{"compound": "YMg₂SbO₆", "space_group": "R3, no. 146", "system": "cell parameters taken from YCd₂SbO₆", "method": "HISS", "calculated band gap [eV]": 5.45}
{"compound": "GaAl₅P₆", "space_group": "P-4m2, no. 115", "system": "under 1 GPa", "method": "HSE06", "calculated band gap [eV]": 2.26}
{"compound": "LaNbO4", "space_group": "C2/m", "method": "HSE06", "calculated band gap [eV]": 4.67, "expt.": "LaNbO4 (monoclinic fergusonite, C2/c): band gap 4.35 eV (powder, UV-vis diffuse reflectance)"}
{"compound": "Ga₄AlN₄As", "space_group": "I-4m2, no. 119", "method": "HSE12", "calculated band gap [eV]": 0.00}